Computed values

Measurements on TiN (Fm-3m) find a volume of 9.51 Å³/atom (diffraction). GGA-PBE predicts that titanium(III) nitride has a mean atomic volume of 9.6 Å^3/atom.
In experiments on Ni12 P7 Yb2 (P-6), the volume is 12.36 Å³/atom (diffraction). LDA gives Ni12 P7 Yb2 (P-6, hexagonal) a mean atomic volume of 11.6 Å^3/atom.
As measured, SrHfO3 (Pnma) has a band gap of 6.1 eV (film, spectroscopic ellipsometry). r2SCAN+rVV10 gives orthorhombic perovskite strontium hafnium oxide (Pnma, orthorhombic) a calculated VBM–CBM gap of 4.78 eV.
LAK predicts that brownmillerite-type Sr2Co2O5 (Ima2, orthorhombic) has an E_f of -2.19 eV per atom.
As measured, TaB2 (P6/mmm) has a = 3.09, c = 3.24 Å (C32). HSE gives AlB2-type tantalum diboride a unit-cell parameter a of 3.091 angstrom and a unit cell dimension c of 3.287 angstrom.
Experiment gives Mg4Ta2O9 (P-3c1) a static permittivity of 10 (ceramic, microwave frequency). r2SCAN+D4 gives corundum-type Mg4Ta2O9 a static dielectric constant of 11.8.
In experiments on KBr (Fm-3m), the longitudinal speed of sound is 3.032 km/s (NaCl structure, polycrystal, derived from elastic constants and density, VRH average), the transverse speed of sound is 1.695 km/s (isotropic speed) and the Debye temperature is 173 K (single crystal). AM05 gives rock-salt potassium bromide (Fm-3m, cubic) a vL of 2.91 km s⁻¹, a transverse sound speed cT of 1.67 km s⁻¹ and a TD of 163 K.
As measured, Ag1 Rb2 S4 V1 (Fddd) has a volume of 28.16 Å³/atom (diffraction). optB86b-vdW predicts that Ag1 Rb2 S4 V1 (Fddd, orthorhombic) has a mean atomic volume of 27.4 Å^3/atom.
Experiment gives ZnTe (F-43m) a = 6.101 Å. vdW-DF2 gives ZnTe (F-43m) a unit-cell parameter a of 6.364 angstrom.
r2SCAN0 predicts that natisite-type Li2TiGeO5 has a calculated VBM–CBM gap of 6.77 eV.
As measured, BaFeSi4O10 (P4/ncc) has a bulk modulus of 62 GPa (gillespite I (tetragonal), single crystal, isothermal, static compression). optB88-vdW, Reuss's bound, as under hydrostatic pressure gives gillespite I (BaFeSi4O10) a bulk modulus B of 82 GPa.
As measured, Sr (Fm-3m) has a bulk modulus of 11.6 GPa (300 K). B3LYP predicts that strontium (Fm-3m, cubic) has a bulk modulus B of 10 GPa.